Calculated properties

| Compound | Space group | System | Functional | Computed E_g [eV] | measured |
|---|---|---|---|---|---|
| Cu4Zr3Pd | Im-3m | - | GGA-PBE | 0.00 | - |
| MgZn2Te3 | P3m1 | (11-20) surface, 6.5 Å film | LDA | 1.79 | - |
| Hf2TiCN2 | P3m1 | - | GGA-PBEsol | 0.00 | - |
| ZrS2 (zirconium disulfide) | P21/c | - | HSE06@PBE | 1.55 | ZrS2 (phase not stated): band gap = 1.68 eV (single crystal, 298 K, indirect, E perpendicular to c, optical transmission) |
| WTaO4 | P-421m | (100) facet, 7.5 Å slab | r²SCAN | 0.00 | - |
| InAlZnO4 | R3m | (11-20) facet, 4.9 Å slab | GGA-PBE | 1.25 | - |
| AlInGa4P4As2 | Cm | (010) facet, 11.9 Å slab | r²SCAN | 1.09 | - |
| InN (indium nitride) | - | (10-10) facet, 9.2 Å slab | PBE+D3 | 0.47 | bulk InN (P63mc): band gap = 0.69 eV |
| Na3Bi (sodium bismuthide) | - | (110)-oriented film, approximately 13 Å thick, with Au on the outermost Na sites | r2SCAN+D4 | 0.00 | - |
| LiAgMgC2O6 | P1 | - | LDA | 2.30 | - |
| InYAl2N4 | P3m1 | (11-20) facet, 6.8 Å slab | PBE0@PBE | 3.16 | - |
| hcp palladium | P63/mmc | (0001) facet, 13.7 Å slab | LDA | 0.00 | bulk Pd (Fm-3m): band gap = 0 eV (a metal, no gap) |
| Pb4Te3S | Pm-3m | - | HSEsol | 0.41 | - |
| alpha-Zr | P63/mmc | (11-20) surface, 8.0 Å film | BLYP | 0.00 | bulk Zr (P63/mmc): band gap = 0 eV (a metal, no gap) |
| BN (boron nitride) | Fmm2 | 2D slab, 4-layer-thick film | r2SCAN+rVV10 | 4.20 | BN (hexagonal, P63/mmc): band gap = 5.9 eV (monolayer, 298 K, approximate value) |
| B3 aluminum phosphide | - | - | HSE06@PBE | 2.31 | band gap = 2.45 eV (300 K, indirect absorption edge) |